Simulation summary

Compound & Space group & System & Method & Remark & Result & lab value \\
\hline
BiSbS3 & - & sheet & RPBE & doubtful & electron affinity χ 5.3 eV & - \\
InAlAsSb & Pmm2 & +3.6% uniaxial strain along [001] & PBEsol & - & lattice parameter along the a axis 4.249 angstrom; lattice parameter b 4.294 angstrom; unit-cell parameter c 6.326 angstrom; calculated density 4.871 g/cm3; mean nearest-neighbour (NN) spacing 2.594 angstrom; distance from indium to the closest atom in its first coordination shell 2.664 angstrom & - \\
caesium hexafluoroarsenate & R-3 & - & r2SCAN+rVV10+SOC & - & CBM effective mass 0.85 mₑ & - \\
Mo4Se5Te3 & Pm & - & LDA & - & average volume per atom 22 Å³/atom & - \\
HfMoSi & Pnma & +4.5% biaxial strain in the (001) plane, other dimensions held & PBEsol & - & mean nearest-neighbour (NN) spacing 2.636 angstrom; distance from silicon to the closest atom in its first coordination shell 2.556 angstrom; longest Si–neighbour distance in the first coordination sphere 2.916 angstrom & - \\
rock-salt SnS & Fm-3m & - & PBE & - & longitudinal wave velocity of the polycrystalline aggregate 4.390 km s⁻¹; speed of sound (shear waves, polycrystal) 2.505 km s⁻¹; ΘD (elastic) 283.5 K & SnS (Pnma): longitudinal speed of sound 3715 m/s (ultrasonic pulse echo), transverse speed of sound 1701 m/s (ultrasonic pulse echo); SnS (phase not stated): Debye temperature 270 K (80 K) \\
AlWMo2 & P2/m & +1.6% biaxial strain in the (100) plane & PBEsol & - & density of states within about 0.2 eV of the Fermi energy 0.688 states/eV per atom; average Fermi velocity 4.121 10⁵ m/s; strain energy Es 9.954 meV per atom; direction-averaged in-plane stress σip (positive for tension) 6.687 GPa & - \\
Li2TaNbO6 & R-3 & - & SCAN & - & CBM effective mass 0.64 mₑ & - \\
HfGe2Si3N8 & Cm & - & PBEsol & - & CBM effective mass 0.38 mₑ & - \\
pyrochlore yttrium digermanate & - & +2.4% uniaxial strain along [111] & PW91 & - & calculated minimum direct band gap 3.305 eV & - \\
MgZnSe2 & P6_3mc & - & MACE-MPA-0+D3(BJ) (machine-learned potential) & - & average volume per atom 25 Å³/atom & - \\
trilithium phosphide & Fm-3m & - & r2SCAN+D3(BJ) & - & calculated minimum direct band gap 4.116 eV & - \\
ZrGeO4 & Cmmm & - & PBE & - & CBM effective mass 0.35 mₑ & - \\
CdSiCS & P3m1 & -0.5% uniaxial strain along [0001] & GW (G0W0 from PBEsol) & - & calculated Eg 1.5 eV & - \\
R8 Si & R-3 & +0.5% uniaxial strain along [0001] & PET-OMAD-S (machine-learned potential) & - & strain energy Es 0.229 meV per atom; uniaxial tensile stress (negative in compression) 0.822 GPa & - \\
ZrO2 & P42/nmc & - & r2SCAN & - & average volume per atom 11 Å³/atom & volume 11.16 Å³/atom (diffraction) \\
Sb2FeGaO6 & R3 & -1% biaxial strain in the (0001) plane & PET-OMat-S (machine-learned potential) & - & average volume per atom 13 Å³/atom & - \\
Ge7Si3 & R3m & - & PBEsol & - & calculated Eg 0.3 eV & - \\
antiperovskite CdCNi3 & - & - & MACE-MPA-0 (machine-learned potential) & - & lowest optical phonon frequency at Γ (imaginary shown as negative) 113.9 1/cm & - \\
NbPb2 & P6222 & - & r2SCAN & - & density of states within about 0.2 eV of the Fermi energy 0.564 states/eV per atom; shear modulus (VRH average) 49.99 GPa; polycrystalline Young's modulus (Hill) 127.4 GPa; elastic stiffness coefficient c11 148.9 GPa; elastic stiffness coefficient c12 52.64 GPa; elastic stiffness coefficient c13 58.47 GPa & - \\
Pb2HfZrO6 & P4mm & -0.8% biaxial strain in the (110) plane & HSE06@PBE & - & calculated Eg 3.2 eV & - \\
W2TeO9 & Cmmm & -2.4% uniaxial strain along [100] & PET-OMat-S (machine-learned potential) & - & strain energy Es 9.815 meV per atom; uniaxial tensile stress (negative in compression) -8.550 GPa & - \\
HfZrCN & P2/m & - & PBEsol & - & density of states within about 0.2 eV of the Fermi energy 0.253 states/eV per atom & - \\
B3P2As & I-4m2 & -0.5% uniaxial strain along [100] & MACE-MPA-0+D3(BJ) (machine-learned potential) & - & strain energy Es 0.228 meV per atom; uniaxial tensile stress (negative in compression) -1.201 GPa & - \\
As2Sb2SeTe5 & R3m & - & PBE+D3(BJ) & - & average volume per atom 28 Å³/atom & - \\
Ga5AlAs6 & R3 & +2.4% biaxial strain in the (0001) plane & r2SCAN & - & strain energy Es 13.67 meV per atom; direction-averaged in-plane stress σip (positive for tension) 3.832 GPa & - \\
half-Heusler HfPdSn & - & - & PBEsol & without LO-TO splitting & highest phonon wavenumber at q = 0 (without LO–TO splitting) 193 1/cm & - \\
GaAlO3 & R32 & R32 order with 12% unlike pairs & SevenNet-l3i5 (machine-learned potential) & - & energy relative to the ordered R-3 structure 6.409 meV per atom & - \\
cubic strontium hafnium oxide & - & - & PBEsol & - & average volume per atom 14 Å³/atom & - \\
zinc-blende aluminium nitride & - & +1% uniaxial strain along [001] & MEAM (force field) & - & strain energy Es 0.359 meV per atom; uniaxial tensile stress (negative in compression) 1.131 GPa & - \\
CdCo2O3 & P3m1 & at 16 GPa & RPBE & - & total magnetic moment per atom 0.9 μ_B/atom & - \\
B2 ruthenium monoaluminide & Pm-3m & at 12 GPa & LAK & - & density of states within about 0.2 eV of the Fermi energy 0.728 states/eV per atom; average Fermi velocity 6.003 10⁵ m/s & - \\